{"formula": "Cs₂(OH)Cl(112̄) surface", "sg": "P2₁/m", "xc": "band alignment in G0W0 (on r2SCAN's bands)", "remark": "about 0.4 eV more on a face of like energy; the crystal distorts in a learned potential", "IP (G0W0, most stable surface) [eV]": 6.32, "G0W0 electron affinity [eV]": -0.63}
{"formula": "Ag2InGaTe2Se2", "sg": "C2", "case": "interstitial F", "xc": "the study of a defect in HSE06 (with r2SCAN+rVV10's lattice and size correction)", "HSE06 donor charge transition level below the conduction band minimum [eV]": 0.86, "acceptor transition level of the defect above the valence band maximum (HSE06) [eV]": 0.33, "deepest defect energy level above the VBM or below the CBM, whichever is closer (DFT-HSE06) [eV]": 0.33}
{"formula": "AlB2-type TiB₂", "xc": "RPA on RPBE's orbitals, for r2SCAN's lowest face", "surface energy in the random phase approximation [J m⁻²]": 3.45}
{"formula": "barium palladium germanide Ba₂Pd₅Ge₄", "sg": "Cmce", "xc": "DFT (r2SCAN)", "bulk modulus B0 [GPa]": 84}
{"formula": "tantalum vanadium silicide Ta₂V₃Si", "sg": "P6₃/mmc", "xc": "revTPSS", "theoretical density [g/cm³]": 10.47, "DOS at EF [per eV per atom]": 0.89}
{"formula": "Y₂Hf₂O₇ pyrochlore", "xc": "G0W0@r2SCAN", "minimum direct G0W0 band gap (r2SCAN starting point) [eV]": 5.40, "direct QP gap minus fundamental QP gap (G_0W_0 from r2SCAN) [eV]": 0.00}
{"formula": "cobalt niobium telluride CoNbTe₅", "sg": "Cmcm", "xc": "r2SCAN+rVV10", "magnetic moment [μB/atom]": 0.00}
{"formula": "sodium gold germanide NaAuGe", "sg": "Imm2", "xc": "DFT (r2SCAN)", "theoretical density [g/cm³]": 8.04, "energy relative to competing phases [meV atom⁻¹]": -45, "energy of cohesion [eV/atom]": 3.12, "DOS at EF [per eV per atom]": 0.26}
{"formula": "gallium phosphide GaP", "case": "(110)-oriented surface, slab: large", "xc": "the study of adsorption in HSE06 (starting from r2SCAN's structures)", "H₂O adsorption energy (HSE06) [eV]": -0.87}
{"formula": "strontium nickel silicide SrNi₂Si", "sg": "Pmmn", "case": "Cᵢ", "xc": "DFT (r2SCAN)", "C–host binding energy for a single guest atom [eV]": -1.58, "volume occupied by a single inserted C atom [Å³]": 9.2, "change in total magnetization of the cell upon insertion of one C atom [μB]": 0.00}
{"formula": "Zr₂GeTe", "sg": "P6₃/mmc", "xc": "r2SCAN+rVV10", "theoretical density [g/cm³]": 7.07, "energy relative to competing phases [meV atom⁻¹]": -26, "energy of cohesion [eV/atom]": 5.67, "DOS at EF [per eV per atom]": 0.28}
{"formula": "strontium tin oxide Sr₂SnO₄", "sg": "Pbam", "xc": "r2SCAN+rVV10", "ΔEf [eV/atom]": -2.68}
{"formula": "Cu16Mo8O31S", "sg": "P1", "xc": "r2SCANh", "ΔEf [eV/atom]": -1.34}
{"formula": "La3B2N3", "sg": "P2/m", "case": "(110) surface", "xc": "DFT (r2SCAN)", "surface energy [J m⁻²]": 0.82}
{"formula": "NbO(AsO₄)", "sg": "P4/n", "xc": "DD-r2SCANH with spin-orbit coupling", "difference between the lowest direct and fundamental band gaps (E_dir − Eg) in DD-r2SCANH [eV]": 0.22}
{"formula": "Rb₁₆K₇PbRh₈Cl₄₈", "sg": "Cm", "xc": "DFT (r2SCAN)", "remark": "the magnetic order is undecided", "largest atom-resolved magnetic moment [μB]": 0.69, "magnetization [T]": 0.00, "lowest energy among non-FM spin configurations, referenced to FM [meV per magnetic atom]": 0.0}
{"formula": "Cu2CdGeTeS3", "sg": "Cm", "xc": "r2SCAN+rVV10", "magnetic moment [μB/atom]": 0.00}
{"formula": "potassium gold germanide KAu₃Ge", "sg": "P4/nmm", "xc": "DFT (r2SCAN)", "ΔEf [eV/atom]": -0.26}
{"formula": "intermetallic Nb₆OsAl(110) surface", "sg": "Pm3̄", "xc": "DFT (r2SCAN)", "surface energy [J m⁻²]": 2.81}
{"formula": "NdNi6Ge4", "sg": "P-6m2", "case": "interstitial Mg", "xc": "DFT (r2SCAN)", "remark": "with one Ni atom pushed out of its site, with the framework broken", "Mg–host binding energy for a single guest atom [eV]": -2.42}
{"formula": "hcp Y(202̄3) surface", "xc": "DFT (r2SCAN)", "surface energy [J m⁻²]": 1.06}
{"formula": "MnCo4Ga3", "sg": "Fmm2", "xc": "DFT (r2SCAN)", "ΔEf [eV/atom]": -0.19}
{"formula": "L12 LaPd₃", "sg": "Pm3̄m", "xc": "DFT (r2SCAN)", "V/N [Å^3/atom]": 18.6, "experimental value": "volume = 18.98 Å³/atom (diffraction)"}
{"formula": "intermetallic BaAg₃Ga₂", "sg": "P6/mmm", "xc": "DFT (r2SCAN)", "computed energy gap [eV]": 0.00}